1. AuS2I [C2221]: rVV10 (remark: without LO-TO splitting) maximum zone-center phonon frequency (no LO-TO splitting) 578 cm⁻¹
2. CaMgNb2B8 [Immm]: GGA-PBEsol (remark: without LO-TO splitting) maximum zone-center phonon frequency (no LO-TO splitting) 882 cm⁻¹
3. ScMgGe2 [P4/mmm]: r²SCAN (remark: without LO-TO splitting) maximum zone-center phonon frequency (no LO-TO splitting) 275 cm⁻¹
4. wurtzite ZnSe, -1.5% equibiaxial strain in (10-10): PBEsol+D3(BJ) (remark: without LO-TO splitting) maximum zone-center phonon frequency (no LO-TO splitting) 236 cm⁻¹ [measured: unstrained ZnSe (zinc blende, F-43m): highest zone-centre phonon 205 cm⁻¹ (powder, 300 K, Raman scattering)]